Calculations on MgPd₃ in Cmmm (uniaxial strain ∥ [001]: -3.6%) with LDA yield a calculated band gap of 0.0 eV. With r2SCAN, we obtain for GeSi7C8 in P3m1 a calculated band gap of 2.2 eV. Calculations on hafnium(IV) silicate (HfSiO₄) in P2₁/c with r2SCAN yield an energy of formation of -3.3 eV/atom. Experimentally, HfSiO4 (hafnon (zircon structure), I41/amd) has a formation enthalpy of -2050.6 kJ/mol (298 K, drop solution calorimetry). Calculations on sodium thiochromite (NaCrS₂) in P3̄m1 with CHGNet 0.3.0 (machine-learned potential) yield an elastic constant C11 of 67.91 GPa, an elastic constant C12 of 30.65 GPa, an elastic constant C13 of 24.61 GPa, an elastic constant C33 of 58.54 GPa and an elastic constant C44 of -1.47 GPa. Calculations on cubic KSF in Fm3̄m with r2SCAN yield an energy of formation of -3.4 eV/atom. Experimentally, it has a formation enthalpy of -3.4041 eV/atom (298 K). Calculations on ordered Hf₀.₅Ti₀.₅O₂ in I4̄m2 with PBE (remark: without LO-TO splitting) yield a top optical phonon of 660 cm-1. Calculations on BaLaGaO₄ in I4mm (uniaxial strain ∥ [001]: +1.5%) with HSE06@PBE yield a calculated band gap of 4.6 eV. With PBEsol, we obtain for V₆SiAs in Pm3̄ (uniaxial strain ∥ [001]: -0.5%) a density of states within about 0.2 eV of the Fermi level of 1.067 states/eV per atom. Calculations on MgSn₃Zn₂O₆ in P4mm (lattice parameters set to CdSn₃Zn₂O₆ values) with r2SCAN+rVV10 yield a mean distance to the nearest neighbour of 2.097 Å and a mean distance from the Mg site to its 4 nearest neighbours of 1.966 Å. Calculations on a sheet of MgCu2O3 with LDA yield a mean distance to the nearest neighbour of 1.908 Å, a height between the outermost atoms of 0.000 Å, a lattice constant a of 5.417 Å, a lattice constant b of 16.27 Å and a mean distance from the Cu site to its 4 nearest neighbours of 1.906 Å. With PBE, we obtain for cubic barium metatitanate in Pm3̄m (biaxial ε∥ = +2%, (001) plane) a density of 5.778 g/cm³, a mean distance to the nearest neighbour of 2.187 Å, a shortest distance from O to its first shell of neighbours of 1.986 Å, a longest distance from O to its first shell of neighbours of 2.054 Å and a strain normal to the (001) plane of -1.365 %. Experiment gives unstrained BaTiO3 (cubic perovskite, Pm-3m) a density of 6 g/cm³. With PET-OMat-S (machine-learned potential), we obtain for cubic monostrontium ruthenate (remark: not the ground state) a volume of 13 Å³/atom. Experiment gives SrRuO3 (Pnma) a volume of 12.08 Å³/atom (diffraction). With PET-OMat-S (machine-learned potential), we obtain for ordered Ta₀.₅Nb₀.₅C in P6̄m2 (remark: without LO-TO splitting) a top optical phonon of 657 cm-1. Calculations on Na₂H₃CO₄F in P2₁/m (biaxial ε∥ = -1%, (010) plane) with PBEsol yield a calculated smallest direct gap of 5.149 eV. With GLLB-SC, we obtain for Cd₃SSe₂ in R3 (under biaxial strain of +3% in the (0001) plane, other dimensions fixed) a hole mass (harmonic mean over directions) of 0.303 m_e. Calculations on LaSc2N3 in P-3m1 with PBE (remark: without LO-TO splitting) yield a top optical phonon of 564 cm-1. Calculations on NiCo₂B in Pnma (biaxial ε∥ = +1.5%, (001) plane) with optB88-vdW yield a net moment of 0.6 μB/atom. Calculations on NaCaLaI₆ in P312 with PBE yield a hole mass (harmonic mean over directions) of 0.881 m_e, a shear modulus (Hill average) of 7.11 GPa, a Young's modulus (Hill average) of 18.63 GPa, an elastic constant C11 of 24.39 GPa and an elastic constant C12 of 12.08 GPa. Calculations on Tl2Ge2Br3I3 in Pmmm (at 1.5 GPa) with PBE yield a lattice constant a of 5.340 Å, a lattice constant b of 5.653 Å, a lattice constant c of 11.68 Å, a density of 5.531 g/cm³, a mean distance to the nearest neighbour of 2.993 Å and a mean distance from the Tl site to its 12 nearest neighbours of 3.970 Å. Calculations on Pb₂MgBr₆ in P3̄m1 with PBE yield a calculated band gap of 2.7 eV. Calculations on InGaPAs in R3m with PET-OMat-S (machine-learned potential) yield a volume of 25 Å³/atom. With PBEsol, we obtain for PtHgO₂ in P2₁/c (uniaxial strain ∥ [010]: -1%) a volume of 15 Å³/atom. With PET-MAD-S 1.6 (machine-learned potential), we obtain for KCdSb in P4/nmm (-3% biaxial strain in the (001) plane, other dimensions held) a lowest optical phonon at the zone centre (negative if imaginary) of 51.82 cm⁻¹. Calculations on Ir₂Cu₃Al₃ in P6̄m2 with PBEsol yield a volume of 14 Å³/atom. With PBE, we obtain for SmY₂O₄Cl in P4/mmm a density of states within about 0.2 eV of the Fermi level of 0.601 states/eV per atom, a spin polarisation near the Fermi level of 100 % and a largest spin moment on one atom of 4.972 μB. With SevenNet-0+D3(BJ) (machine-learned potential), we obtain for Ga₄TeSeS₂ in R3m an energy of formation of -0.5 eV/atom. Calculations on Cs₂TeBrF₆ in Fm3̄m (lattice parameters set to Cs₂SeBrF₆ values) with r2SCAN yield a mean distance to the nearest neighbour of 2.369 Å and a mean distance from the Te site to its 6 nearest neighbours of 2.001 Å. With PBE+D3, we obtain for double perovskite Cs₂CuBiCl₆ (under 4 GPa) a calculated smallest direct gap of 1.759 eV. With r2SCAN, we obtain for alpha-Bi2O3 in P21/c (+1.5% biaxial strain in the (010) plane) a volume of 17 Å³/atom. As measured, unstrained Bi2O3 (P21/c) has a volume of 16.51 Å³/atom (diffraction). With r2SCAN, we obtain for IrNi in Cmmm an energy of formation of 0.2 eV/atom. Calculations on Mn₃SnC in Pm3̄m (biaxial ε∥ = +2.4%, (111) plane) with MACE-MPA-0 (machine-learned potential) yield an energy relative to the unstrained cell of 7.978 meV/atom and a mean in-plane stress, positive in tension of 4.179 GPa. Calculations on MoSn3S8 in R-3m with PBE (remark: doubtful: it includes the strain energy of another functional's geometry) yield an energy of formation of -0.4 eV/atom.